First-principles data

DFT (PBE) run on ordered W₀.₅Mo₀.₅N (Imm2, no. 44) finished: density of states within about 0.4 eV of the Fermi level = 0.550 states/eV per atom
WC run on ordered Mg₀.₅Zn₀.₅Rh₂O₄ (F4̄3m, no. 216), neutral Mg on the Rh site (MgRh), 28 atoms/cell finished: calculated widest gap near the Fermi level = 0.747 eV, calculated gap between filled and empty levels = 0.000 eV
HSE06@PBE run on ordered GeSe₀.₅Te₀.₅ (Pmc2₁, no. 26) finished: calculated smallest direct gap = 1.151 eV
rSCAN run on beta-HGaO₂ (remark: doubtful: it includes the strain energy of another functional's geometry) finished: energy of formation = -1.72 eV/atom; vs measured: HGaO2 (Pnma): formation enthalpy -705.1 kJ/mol (powder, from solubility measurements and heat-capacity entropy)
DFT (PBE) run on CoNiAs2 (P-3m1), (11-20) surface, 5.4 Å film finished: mean distance to the nearest neighbour = 2.307 Å, distance between the film's outermost nuclei = 3.680 Å, shortest distance between two atoms = 2.261 Å
PET-OMat-S (machine-learned potential) run on Ta3MoSe5S3, sheet finished: energy of formation = -0.87 eV/atom
DFT (PBEsol) run on ordered Cd₀.₈Zn₀.₂Te (R3m, no. 160), (112̄0) surface plane, 4.5 Å thin film finished: electron affinity = 3.35 eV
DFT (PBE) run on Al2PAs (P3m1), S substituting for P (site 3 of 3), 1 in 12 finished: calculated widest gap near the Fermi level = 1.000 eV, calculated gap between filled and empty levels = 0.000 eV
DFT (PBEsol) run on ordered Zr₀.₅Ti₀.₅C (Pmmn, no. 59) finished: lattice constant a = 3.265 Å, lattice constant b = 4.881 Å, lattice constant c = 5.655 Å, density = 6.010 g/cm³, mean distance to the nearest neighbour = 2.210 Å, shortest distance between two atoms = 2.177 Å
DFT (PBEsol) run on zirconium disulfide (Pca2₁, no. 29), (1 0 0) surface plane, 6.4 Å thin film finished: surface energy = 1.06 J/m2
PBE+D3(BJ) run on niobium dioxide (P6₃/mmc, no. 194), two-dimensional (2D) nanosheet, 4-layer finished: density of states within about 0.2 eV of the Fermi level = 0.720 states/eV per atom
DFT (PBEsol) run on beta-tin (I4₁/amd, no. 141), (0 0 1) surface plane, 11.1 Å thin film finished: work function = 4.12 eV; vs measured: Sn (I41/amd): work function 4.4 eV (W0 in W = W0 + alpha T, extrapolated to 0 K, thermionic emission)
DFT (LDA) run on Fe₃Mn (Cmmm, no. 65), (0 1 0) surface plane, 3.9 Å thin film (remark: doubtful) finished: net moment = 1.62 μB/atom
hybrid DFT (HSE06) run on Nb₂VTiO₈ (Immm, no. 71) finished: largest spin moment on one atom = 1.523 μB
DFT (PBE) run on Al₂NiCo (I4/mmm, no. 139), (1 0 0) surface plane, 4.1 Å thin film finished: surface energy = 1.86 J/m2
DFT (r2SCAN) run on rock-salt ZnO (Fm-3m), (110) surface, 9.1 Å film finished: ionization energy = 5.26 eV; vs measured: ZnO (P63mc): ionisation energy 7.82 eV (photoemission threshold)
revPBE+D3(BJ) run on zinc-blende gallium bismuthide finished: density of states within about 0.2 eV of the Fermi level = 0.091 states/eV per atom
HSE06@PBE run on Zr₃N₂O₃ (Cmc2₁, no. 36), C replacing N (CN) (4-fold site), 12.5% C-doped finished: calculated widest gap near the Fermi level = 2.244 eV, net spin moment of the cell = 1 μB, largest spin moment on one atom = 0.185 μB
DFT (PBEsol) run on NiFe₃Si₂ (Amm2, no. 38), (0 1 0) surface plane, 3.9 Å thin film finished: net moment = 0.97 μB/atom
DFT (PBEsol) run on perovskite lanthanum rhodate finished: volume = 12.3 Å³/atom; vs measured: volume 12.43 Å³/atom (294 K, diffraction)
r²SCAN+rVV10 run on ordered Mg₀.₅Cd₀.₅Cl₂ (C2/m, no. 12), two-dimensional (2D) nanosheet, 1 monolayer finished: ionization energy = 8.29 eV
DFT (PBEsol) run on NdCsTe₂ (R3̄m, no. 166) (remark: not the ground state) finished: calculated band gap = 0.00 eV
DFT (PBE) run on MgMnGe, (001) film, about 13 Å thick, with Cd for the outermost Mg (remark: doubtful) finished: density of states within about 0.2 eV of the Fermi level = 0.550 states/eV per atom, spin polarisation near the Fermi level = -27.38 %
DFT (PBEsol) run on Nb₂PbBaO₆ (P4/mmm, no. 123), neutral vacant O site (VO) (2-fold site), 40 atoms/cell finished: mean outward shift of the defect site's first shell of neighbours = -0.084 Å, largest shift of a host atom = 0.286 Å